- CaZr4S8 (space group F-43m): PBE cell volume per atom 24.6 Å³/atom
- Rb4Pb3P4S15 (space group P1): r2SCAN cell volume per atom 29.8 Å³/atom
- beta-gold monoselenide: r2SCAN+rVV10 cell volume per atom 23.4 Å³/atom; vs experiment: volume 23.02 Å³/atom (diffraction)
- NaLi2Zn3P3 (space group R3m): r2SCAN+rVV10 cell volume per atom 15.8 Å³/atom
- YRh6SnB2 (space group Fm-3m): r2SCAN cell volume per atom 14.2 Å³/atom
- CoThI5F (space group P1): r2SCAN+U cell volume per atom 41.0 Å³/atom
- La2NBr3 (space group Ibam): r2SCAN+rVV10 cell volume per atom 27.1 Å³/atom
- Mn5Cu8Sb (space group Cmmm): r2SCAN+rVV10 cell volume per atom 13.4 Å³/atom